Compound; Symmetry; System; expt.; Theory; Remark; Result
wurtzite MgSe; P63mc; +5.4% shear strain between [0001] and [11-20]; unstrained MgSe (zincblende, F-43m): band gap = 4.0 eV; HSEsol; -; calculated bandgap 3.42 eV
ordered AlP0.25As0.5Sb0.25; Pmm2, no. 25; +3% biaxial strain in the (001) plane; -; PET-OMat-S (machine-learned potential); -; "total energy per atom referenced to zero strain 13.39 meV/atom; average of the two in-plane principal stresses (tension taken as positive) 2.834 GPa"
NbCoCu; Imma; +1.2% uniaxial strain along [001]; -; PBEsol; -; "density of electronic states g(E) within roughly 0.2 eV on either side of the Fermi level 1.294 states/eV per atom; spin polarization near EF 3.97 %; maximum spin magnetic moment on a single atom 0.145 μ_B; total energy per atom referenced to zero strain 1.097 meV/atom; uniaxial stress (tension positive) 2.263 GPa"
ordered WS0.5Se1.5; -; two-dimensional crystal; -; r2SCAN; -; "mean nearest-neighbor separation 2.472 Å; thickness excluding van der Waals radii 3.378 Å; a 3.282 Å; lattice parameter b 5.680 Å; ⟨dNN⟩ (W site, 6-fold coordination) 2.504 Å"
BaS3; P-421m, no. 113; -; BaS3 (P-421m): optical gap = 2.6 eV (give or take 0.1, at room temperature, from a Tauc plot of transmittance, on a polycrystalline film); PBEsol; -; calculated minimum direct energy gap 1.318 eV
Sr2RuSnO6; I4/m, no. 87; -; -; r2SCAN; -; maximum spin magnetic moment on a single atom 1.497 μ_B
Al2NP; P3m1, no. 156; at 15 GPa; -; PBE; -; "a 3.365 Å; c lattice constant 11.19 Å; ρ_calc 2.996 g/cm^3; mean nearest-neighbor separation 2.000 Å; shortest N–neighbor distance in the first coordination shell 1.849 Å; longest N bond length in the first coordination shell 1.990 Å"
AlB2-type MoB2; -; +2.25% shear strain between [0001] and [11-20]; -; r2SCAN; "doubtful: differences from other cells or methods may come from unequal k-meshes, smearings or other settings; without LO-TO splitting"; highest optical phonon frequency at Γ 852 1/cm
TiSiO4; P63mc, no. 186; -; -; PBE; doubtful; "c lattice constant 9.171 Å; ⟨dNN⟩ (Ti site, 4-fold coordination) 1.810 Å"
ZnSiN2; R3m; -1.6% biaxial strain in the (0001) plane; -; HSE06@PBE; -; calculated minimum direct energy gap 2.332 eV
Cd2SeTe; R-3m; -2.4% biaxial strain in the (0001) plane; -; PET-MAD-S 1.6 (machine-learned potential); -; mean atomic volume 24.8 Å^3/atom
LiCdPtSn; F-43m, no. 216; -; -; PET-MAD-S 1.6 (machine-learned potential); -; mean atomic volume 17.3 Å^3/atom
HgS; P63mc, no. 186; started as P63mc (form 1); -; Stillinger-Weber (force field); -; "arithmetic mean of the Voigt and Reuss shear moduli 24.23 GPa; Young's modulus (Voigt–Reuss–Hill average) 65.03 GPa; C11 102.7 GPa; C12 54.02 GPa; C13 49.01 GPa; C33 107.7 GPa"
FeNiZnSn; P4mm, no. 99; -; -; PBEsol; doubtful: it includes the strain energy of another functional's geometry; formation energy 0.07 eV per atom
NbMoSe4; Cm; -; -; GFN1-xTB (tight binding); -; mean atomic volume 18.3 Å^3/atom
HfVTiN3; P-3m1, no. 164; P-3m1 order with 33% unlike pairs; -; PBEsol; -; "density of electronic states g(E) within roughly 0.4 eV on either side of the Fermi level 0.517 states/eV per atom; total energy with respect to the P3m1-ordered phase 1.093 meV/atom"
AcCl3; P63/m; -; -; rev-vdW-DF2; -; effective mass of electrons 0.90 mₑ
ZnAl; R-3m, no. 166; -; -; revPBE; -; "density of electronic states g(E) within roughly 0.2 eV on either side of the Fermi level 0.328 states/eV per atom; mean magnitude of the group velocity on the Fermi surface 14.18 10⁵ m/s"
Zr2CSn MAX phase; -; -; -; r2SCAN; -; density of electronic states g(E) within roughly 0.2 eV on either side of the Fermi level 0.369 states/eV per atom
TaNb2CN2; P3m1, no. 156; +1% biaxial strain in the (0001) plane; -; PBEsol; -; "a 2.992 Å; c lattice constant 8.526 Å; ρ_calc 10.22 g/cm^3; mean nearest-neighbor separation 2.223 Å; shortest Nb–neighbor distance in the first coordination shell 2.214 Å; longest Nb bond length in the first coordination shell 2.263 Å"
Fe2TiO5; Cmc21, no. 36; -3% uniaxial strain along [100]; -; revPBE; -; maximum spin magnetic moment on a single atom 3.962 μ_B
ordered Ga0.2Al0.8P0.2As0.8; R3m, no. 160; +2% biaxial strain in the (0001) plane; -; HSEsol; -; calculated bandgap 1.71 eV
ordered SnSe0.5Te0.5; R-3m, no. 166; -; -; LDA; -; "C44 53.23 GPa; νH 0.251; polycrystalline longitudinal sound velocity 3.908 km s⁻¹; shear sound speed (polycrystalline) 2.255 km s⁻¹; Debye temperature from elastic constants 244.2 K"
V6BiSb; P-6m2, no. 187; +3% biaxial strain in the (11-20) plane; -; PBE; -; "a 5.764 Å; c lattice constant 4.742 Å; ρ_calc 7.945 g/cm^3; mean nearest-neighbor separation 2.529 Å; shortest Sb–neighbor distance in the first coordination shell 2.786 Å; longest Sb bond length in the first coordination shell 3.014 Å"